DFT results

RuCo (Pm3̄m) was studied in r2SCAN meta-GGA, where its magnetization M equals 2.04 μB per atom.

Within PW91, W₂Co₂CS (Pmn2₁) (+3% axial strain along [010] at fixed cross-section) is found to have an electronic DOS in a window of about ±0.4 eV centered on the Fermi energy of 0.658 states/eV per atom.

Mg3Zn2CdS3Se3 (P31m) (-2.4% uniaxial strain along [0001]) was studied in PET-OMAD-S (machine-learned potential), where its energy difference ΔE with respect to the unstrained lattice equals 2.788 meV atom⁻¹ and its uniaxial stress (+ tensile, − compressive) equals -1.506 GPa.

Within PBE+D3(BJ), ScTaCl₈ (P2) (-1% (001) biaxial strain) is found to have a total (electronic + ionic) dielectric constant of 6.6.

Within DFT (PBEsol), cubic perovskite calcium zirconate (at a pressure of 3 GPa) (remark: without LO-TO splitting) is found to have a highest Γ-point phonon frequency of 635 cm^-1.

GeSi5N8 (Pm) (+1.2% uniaxial strain along [001]) was studied in GFN1-xTB (tight binding), where its atomic volume equals 11.6 Å³/atom.

SnZnO₂ (P4mm) was studied in HSEsol, where its calculated E_g^dir equals 2.650 eV.

Within DFT-LDA, MnP-type platinum monogermanide is found to have an atomic volume of 15.8 Å³/atom. In experiments on it, the volume is 16.08 Å³/atom (diffraction).

Within PBE+D3(BJ), Ti₂P₂As₃I₃ (Cm) (+3% [010] uniaxial strain) is found to have a longest As–neighbour distance in the first coordination sphere of 2.954 Å and an average strain perpendicular to the loading direction of -1.036 %.

Within DFT (PBEsol), a sheet of PtSe2 (on the lattice of PtS2) is found to have an electron affinity χ of 4.32 eV.

Ge₄STeSe₂ (Pm) (-1.5% (001) biaxial strain) was studied in rVV10, where its energy difference ΔE with respect to the unstrained lattice equals 3.160 meV atom⁻¹ and its average in-plane stress (tensile positive) equals -1.347 GPa.

Within SevenNet-l3i5 (machine-learned potential), Ba₂ZrSnO₆ (P4/mmm) is found to have a G_VRH of 89.26 GPa, a VRH-averaged elastic modulus E of 222.3 GPa, a stiffness matrix element C11 of 274.2 GPa, a stiffness matrix element C12 of 77.69 GPa, a stiffness matrix element C13 of 81.65 GPa and a stiffness matrix element C33 of 278.9 GPa.

Sr₂TiBiO₆ (P4/mmm) (in the unit cell of Sr₂TiNbO₆) was studied in DFT (PBEsol), where its electronic DOS in a window of about ±0.2 eV centered on the Fermi energy equals 0.080 states/eV per atom.

ordered NbS₁.₅Te₀.₅ (Pmn2₁) was studied in PBE+D3(BJ), where its lowest zone-center optical phonon frequency (negative if imaginary) equals 16.44 cm^-1.

Ba₃Y₂O₆ (I4/mmm) was studied in DFT-LDA, where its CBM effective mass equals 1.27 m_e.

TiSiC₂ (P3m1) (+2.4% (0001) biaxial strain) was studied in HSE06 hybrid DFT, where its calculated electronic band gap equals 1.77 eV.